Within r2SCAN, Mn2Ru3Pt2Ni3 in P4/mmm (remark: doubtful) is found to have an average volume per atom of 13.2 A^3/atom. In experiments on C6H14CuN4O12 (P-1), the volume is 9.05 Å³/atom (148 K, diffraction). Within rVV10, C6H14CuN4O12 in P-1 is found to have an average volume per atom of 9.0 A^3/atom. Within PET-MAD-S 1.6 (machine-learned potential), Nb4Ag3 in P6/mmm is found to have an average volume per atom of 17.6 A^3/atom. As measured, AgGaSe2 (I-42d) has a volume of 24.26 Å³/atom (diffraction). chalcopyrite silver gallium diselenide was studied in HSE06, where its average volume per atom equals 25.1 A^3/atom. SnSi5Ge6 in P3m1 was studied in PET-OMat-S (machine-learned potential), where its average volume per atom equals 23.1 A^3/atom. Within MS-PBEl, Pd5AuP in P4/mmm is found to have an average volume per atom of 15.1 A^3/atom. Within SG4, Ca3Ni8In in R3m (at a pressure of 10 GPa) is found to have an average volume per atom of 13.4 A^3/atom. Within PBEsol, PdPt2 in C2/m is found to have an average volume per atom of 14.8 A^3/atom. Gd3Pt2In3 in P-62m was studied in SevenNet-0 (machine-learned potential), where its average volume per atom equals 24.3 A^3/atom. Si2S3Se in P1 (P1 order) was studied in rev-vdW-DF2, where its average volume per atom equals 25.1 A^3/atom. Cu4Ag5 in I4/mmm was studied in SevenNet-0 (machine-learned potential), where its average volume per atom equals 15.3 A^3/atom. Ru2CuAl in P4/mmm was studied in optPBE-vdW, where its average volume per atom equals 13.3 A^3/atom.